DFT results

formula & symmetry & case & functional & volume per atom [Å3/atom] & expt. \\
\hline
Ta$_4$Ru$_3$Al & P4/mmm & - & LDA & 16 & - \\
Si$_3$Ge$_2$Sn & P3m1 & -0.8% uniaxial strain along [0001] & PET-OMat-S (machine-learned potential) & 24 & - \\
alpha-TiCr$_2$ & - & +1.5% biaxial strain in the (001) plane & OFR2 & 13 & unstrained TiCr2 (P63/mmc): volume = 14.05 Å³/atom (diffraction) \\
HfPt$_2$Ag & I4/mmm & - & r²SCAN & 17 & - \\
stannite-type CZGSe & - & - & PBEsol & 21 & volume = 21.73 Å³/atom (diffraction) \\
SrIn$_2$ & Imma & - & HSE06 & 30 & - \\
HfSeH$_2$ & R3m & -1.5% biaxial strain in the (0001) plane & vdW-DF3-opt1 & 12 & - \\
Hf$_2$V$_2$C$_3$ & I4/mmm & - & r²SCAN+SOC & 12 & - \\
Sc3Ru2Zn & P4/mmm & - & PET-OMat-S (machine-learned potential) & 17 & - \\
Cd$_3$HgO$_4$ & Pm$\bar{3}$m & - & PET-OMAD-S (machine-learned potential) & 13 & - \\
La2MnFeO6 & R-3 & - & SevenNet-l3i5 (machine-learned potential) & 12 & - \\
V2MoSi & Ama2 & - & optB88-vdW & 14 & - \\
Ti2As3S & P4mm & - & MACE-MPA-0 (machine-learned potential) & 17 & - \\
Zr$_2$RuIn & P4/mmm & at 16 GPa & r²SCAN & 18 & - \\
Cs2PtF2Br2 & Pmm2 & - & SevenNet-0 (machine-learned potential) & 35 & - \\
rutile stannic oxide & - & - & vdW-DF-cx & 13 & volume = 11.92 Å³/atom (diffraction) \\
SrCa$_3$Ga$_2$ & P4mm & - & r²SCAN+SOC & 32 & - \\
Ba$_4$Zn$_4$SiGePb$_2$ & Imm2 & - & HSE06 & 30 & - \\
Al$_6$P$_5$As & P$\bar{4}$m2 & - & WC & 21 & - \\
GeSiO$_4$ & Cmmm & +1.6% biaxial strain in the (010) plane & MACE-MPA-0 (machine-learned potential) & 9 & - \\
manganese disilicide & Fm$\bar{3}$m & - & MACE-MPA-0 (machine-learned potential) & 14 & - \\
LaNiSi$_2$ & R$\bar{3}$m & - & HISS & 18 & - \\
silicon carbide & Imm2 & - & GFN1-xTB (tight binding) & 12 & SiC (R3m): volume = 10.33 Å³/atom (diffraction) \\
HfTiRu$_2$ & Fm$\bar{3}$m & +2.4% biaxial strain in the (001) plane & mBEEF & 16 & - \\
GePbS4 & I-4 & - & HSE06 & 28 & - \\
silver gallium oxide & C2/m & - & r²SCAN & 12 & AgGaO2 (Pna21): volume = 13.59 Å³/atom (293 K, diffraction) \\
Ga8NP7 & P-4m2 & - & PET-OMat-S (machine-learned potential) & 20 & - \\
BaCuSi & P6$_3$/mmc & - & HSE06 & 26 & - \\
SrCdBiF & P4/nmm & +2% uniaxial strain along [110] & HSE06 & 25 & - \\
rock-salt InN & Fm-3m & +3% uniaxial strain along [110] & optB88-vdW & 14 & unstrained InN (P63mc): volume = 15.39 Å³/atom (diffraction) \\
Hf$_4$C$_3$O & Cmmm & - & PET-OMAD-S (machine-learned potential) & 12 & - \\
MgTi$_2$Ir$_3$ & P4/mmm & - & PBEsol & 15 & - \\